Simulation summary

Compound	Space group	Case	Method	Remark	Refractive index	Birefringence δ	experiment
aragonite (CaCO3)	-	-	r²SCAN0	of the electrons alone, at long wavelengths	1.61	0.139	refractive index = 1.62 (aragonite type, average over the principal directions), size of the birefringence = 0.155 (aragonite, at 589 nm)
CdCl2-type NiI2	-	-	PBEsol+U	of the electrons alone, at long wavelengths, on the crystal relaxed again in that	2.40	0.341	-
Ca2InNbO6	P21/c	-	RPBE	of the electrons alone, at long wavelengths	2.19	0.0292	-
BaZnF4	Cmc21	-	PBE+D3	of the electrons alone, at long wavelengths	1.58	0.0385	refractive index = 1.524 (at 530 nm, greatest principal value)
MgAl2O4 spinel	Fd-3m	-	r²SCAN+D3	of the electrons alone, at long wavelengths	1.70	0.000	refractive index = 1.718 (spinel, at 589 nm, red gem spinel)
tetragonal AgGaS2	-	-	revPBE	of the electrons alone, at long wavelengths	2.65	0.0366	refractive index = 2.4 (chalcopyrite), size of the birefringence = 0.053 (single crystal, negative (ne < no))
YVO4	I4_1/amd, tetragonal	-	HSEsol	of the electrons alone, at long wavelengths	1.95	0.176	refractive index = 2.1 (tetragonal, single crystal, average index), size of the birefringence = 0.23 (tetragonal, single crystal, at 589 nm)
Ca4PrO(BO3)3	Cm, monoclinic	-	PBE+D3	of the electrons alone, at long wavelengths	1.80	0.0396	-
B1 BaSe	-	at the r2SCAN+rVV10 geometry	HSE06	on the structure from r²SCAN+rVV10, of the electrons alone, at long wavelengths	2.17	0.000	refractive index = 2.268 (B1, at 589 nm)
Be3Al2Si6O18	P6/mcc	-	HSE06+D3	of the electrons alone, at long wavelengths	1.55	0.00328	refractive index = 1.579 (beryl, at 589 nm), size of the birefringence = 0.006 (beryl, at 589 nm, uniaxial negative)
diamond-cubic Ge	Fd-3m, cubic	-	HSE06+D3	of the electrons alone, at long wavelengths	3.85	0.000	refractive index = 4 (diamond, 300 K)
scheelite-type BaMoO4	I41/a	-	RPBE	of the electrons alone, at long wavelengths	1.82	0.0154	-
SmAlO3	Pnma	-	r²SCAN+D3	of the electrons alone, at long wavelengths	2.02	0.0415	-
β-Ga2O3	C2/m, monoclinic	using the r²SCAN-relaxed structure	r²SCAN with independent particles and r²SCAN's gap, at long wavelengths	-	1.93	0.0231	refractive index = 1.95 (β, at 800 nm, approximate, anisotropy very small)
BaTi4O9	Pmmn, orthorhombic	-	r2SCAN	of the electrons alone, at long wavelengths	2.28	0.0698	refractive index = 2.44 (orthorhombic, at 589 nm, greatest principal value)
BiNbO4	Pnna, orthorhombic	r2SCAN-D4 optimized structure	r2SCAN	of the electrons alone, at long wavelengths	2.36	0.0862	-
rock-salt AgBr	Fm-3m	-	BLYP	of the electrons alone, at long wavelengths	2.36	0.000	refractive index = 2.253 (bromargyrite (halite type), at 589 nm)
orthorhombic I	Cmce	-	revPBE+D3	of the electrons alone, at long wavelengths	3.86	3.38	refractive index = 3.34 (at 1800 nm)
lawrencite (FeCl2)	R-3m, rhombohedral	-	HSEsol	of the electrons alone, at long wavelengths	1.79	0.248	refractive index = 1.57 (lawrencite, at 589 nm)
scheelite LiGdF4	-	-	RPBE	of the electrons alone, at long wavelengths	1.54	0.0430	-
chalcopyrite ZnSiP2	I-42d	on the r2SCAN structure	PBEsol	on the structure from r²SCAN, of the electrons alone, at long wavelengths	3.29	0.0190	refractive index = 3.31 (at 600 nm, in the basal plane, 300 K), size of the birefringence = 0.007 (at 2066 nm, 300 K)
Ca4GdO(BO3)3	Cm, monoclinic	-	PBE+D3	of the electrons alone, at long wavelengths	1.80	0.0359	size of the birefringence = 0.035 (single crystal, at 532 nm)
NaV2O5	Pmmn, orthorhombic	at the r2SCAN+U geometry	PBEsol	on the structure from r²SCAN+U, of the electrons alone, at long wavelengths	2.78	1.28	-
perovskite SmScO3	-	-	PBE	of the electrons alone, at long wavelengths	2.20	0.0631	SmScO3 (Pnma): refractive index = 2.07 (film, ellipsometry at 400 nm)
Bi3FeMo2O12	C2/c, monoclinic	-	revPBE	of the electrons alone, at long wavelengths	2.40	0.194	-
Nd2Ti2O7	P21	-	RPBE	of the electrons alone, at long wavelengths	2.30	0.138	-
cubic BaF2	Fm-3m, cubic	-	HSE06	of the electrons alone, at long wavelengths	1.48	0.000	refractive index = 1.4 (infrared)
CoTiO3	R-3, rhombohedral	at the r2SCAN+U geometry	r²SCAN+U with independent particles and r²SCAN+U's gap, at long wavelengths	-	2.38	0.148	-
CsCl-type TlBr	Pm-3m, cubic	-	PBE	of the electrons alone, at long wavelengths	2.39	0.000	refractive index = 2.418 (cubic, at 589 nm)
rock-salt KCl	Fm-3m	-	PBEsol	of the electrons alone, at long wavelengths	1.54	0.000	refractive index = 1.46 (infrared)
rock salt SrS	Fm-3m, cubic	-	PBEsol	of the electrons alone, at long wavelengths	2.20	0.000	refractive index = 2.107 (at 589 nm, 298 K)
NaCl-type LiI	-	-	HSE06+D3	of the electrons alone, at long wavelengths	2.03	0.000	refractive index = 1.955 (at 589 nm, 298 K)